Experiment gives Ba2ScTaO6 (Fm-3m) a band gap of 4.66 eV (powder, diffuse reflectance). DFT-PBEsol gives the barium scandium tantalum oxide Ba2ScTaO6 (P4/mmm) a calculated largest gap near EF of 2.880 eV and a calculated occupied-unoccupied gap of 2.880 eV. DFT (LDA) gives a neutral vacant In site (next to 1 Al, 4 In and 7 Mg) in Mg-In-Al compound Mg5In6Al (Immm) (36-atom cell, from the pure elements) (remark: doubtful: it includes the strain energy of another functional's geometry) a formation energy of 0.78 eV.